{"formula": "1T-ZrTe2", "sg": "P-3m1, trigonal", "xc": "optB88-vdW", "density of states within about 0.4 eV of the Fermi level [states/eV per atom]": 0.327}
{"formula": "NaCaCrH6", "sg": "F-43m, cubic", "case": "Mn at the Cr position, site fraction 1/4", "xc": "GGA-PBEsol", "net spin moment of the cell [μB]": 11, "largest spin moment on one atom [μB]": 2.097}
{"formula": "MgFe6Ge4", "sg": "R-3m, rhombohedral", "case": "(0001)-oriented surface, t_film = 19.5 Å", "xc": "GGA-PBEsol", "surface energy [J/m2]": 1.6}
{"formula": "InSbSe", "sg": "Cm, monoclinic", "case": "Bi at the Se position (site 2 of 2), site fraction 1/12", "xc": "HSE06+D3(BJ)", "remark": "doubtful: it includes the strain energy of another functional's geometry", "substitution energy [eV]": 2.3}
{"formula": "Co4NiAl5", "sg": "P4/mmm, tetragonal", "xc": "GGA-PBEsol", "density of states within about 0.2 eV of the Fermi level [states/eV per atom]": 0.515}
{"formula": "Pt4Ni3Ga", "sg": "I4/mmm, tetragonal", "xc": "PET-OMat-S (machine-learned potential)", "elastic constant C44 [GPa]": 95.62, "Poisson's ratio (Hill average)": 0.344, "longitudinal speed of sound in a polycrystal [km/s]": 4.418, "transverse speed of sound in a polycrystal [km/s]": 2.157, "elastic Debye temperature [K]": 301.6}
{"formula": "L12 PdCu3", "sg": "Pm-3m, cubic", "case": "(311)-oriented surface, t_film = 5.5 Å", "xc": "HISS", "remark": "doubtful", "work function [eV]": 4.3}
{"formula": "KSr2RuO5", "sg": "Immm, orthorhombic", "xc": "MACE-MPA-0 (machine-learned potential)", "remark": "not the ground state", "shear modulus (Hill average) [GPa]": 34.62, "Young's modulus (Hill average) [GPa]": 91.38, "Poisson's ratio (Hill average)": 0.320, "longitudinal speed of sound in a polycrystal [km/s]": 5.294, "transverse speed of sound in a polycrystal [km/s]": 2.724, "elastic Debye temperature [K]": 363.2}
{"formula": "La3IrAu", "sg": "Cmcm, orthorhombic", "case": "neutral Ir vacancy defect, pure-element reservoirs, 30-atom supercell", "xc": "optB88-vdW", "remark": "doubtful: it includes the strain energy of another functional's geometry", "defect formation energy [eV]": 2.4}
{"formula": "TiS", "sg": "P-6m2, hexagonal", "xc": "HISS", "density of states within about 0.4 eV of the Fermi level [states/eV per atom]": 0.113}
{"formula": "AlB2-type NbB2", "sg": "P6/mmm", "case": "Cd substituting for Nb, 1 in 8", "xc": "TM", "substitution energy [eV]": 5.0}
{"formula": "ordered Ta0.25Nb1.75N", "sg": "P3m1, trigonal", "xc": "HSE06 hybrid DFT", "density of states within about 0.4 eV of the Fermi level [states/eV per atom]": 0.343}
{"formula": "MoSSe", "sg": "Pmma", "xc": "rev-vdW-DF2", "energy of formation [eV/atom]": -0.9}
{"formula": "L12 TaRh3", "case": "Zr at the Ta position, site fraction 1/8", "xc": "TPSS", "remark": "doubtful: it includes the strain energy of another functional's geometry", "substitution energy [eV]": -0.5}
{"formula": "Bi3As5Se12", "sg": "Pm, monoclinic", "xc": "r2SCAN meta-GGA", "energy of formation [eV/atom]": -0.2}
{"formula": "Mn2Ga5", "sg": "P4/mbm, tetragonal", "xc": "GGA-PBEsol", "volume [Å³/atom]": 14, "observed": "volume = 15.19 Å³/atom (293 K, diffraction)"}
{"formula": "Zr2V3Al", "sg": "R-3m, rhombohedral", "xc": "SCAN+rVV10", "energy of formation [eV/atom]": -0.1}
{"formula": "ordered CdSe0.2Te0.8", "sg": "I-4m2, tetragonal", "case": "(100)-oriented surface, t_film = 4.5 Å", "xc": "GGA-PBEsol", "ionization energy [eV]": 5.4}
{"formula": "Ge2Te3", "sg": "R-3m", "case": "(11-20) surface, 6.1 Å film", "xc": "DFT-LDA", "remark": "doubtful: it includes the strain energy of another functional's geometry", "surface energy [J/m2]": 0.5}
{"formula": "BN", "sg": "F-43m, cubic", "case": "Co at the B position, 6.25% Co-doped", "xc": "HSE06 hybrid DFT", "calculated gap between filled and empty levels [eV]": 0.000, "net spin moment of the cell [μB]": 2, "largest spin moment on one atom [μB]": 1.914}
{"formula": "PdCr2Te4", "sg": "I41/amd, tetragonal", "case": "Mn at the Cr position, site fraction 1/8", "xc": "GGA-PBEsol", "substitution energy [eV]": -0.2}
{"formula": "ScTa6Nb2", "sg": "Immm, orthorhombic", "xc": "GGA-PBEsol", "volume [Å³/atom]": 18}
{"formula": "NaMnO4", "sg": "P21/c, monoclinic", "case": "Re at the Mn position, site fraction 1/4", "xc": "HSE06 hybrid DFT", "lattice constant a [Å]": 6.053, "lattice constant b [Å]": 8.746, "lattice constant c [Å]": 8.822, "mean distance from the doped site to its 4 nearest neighbours [Å]": 1.718, "change in volume per atom [%]": 2.752}
{"formula": "PtNi2Cu3", "sg": "P3m1", "case": "(11-20) surface, 6.5 Å film", "xc": "HISS", "remark": "doubtful", "work function [eV]": 4.5}